Calculated properties

IrSbTe (Pca2₁)
functional: a Pourbaix diagram (r2SCAN+rVV10, with tabulated energies of ions and oxides)
largest driving force to decompose in water at pH 13 from −0.7 to 0.7 V: 0.76 eV per atom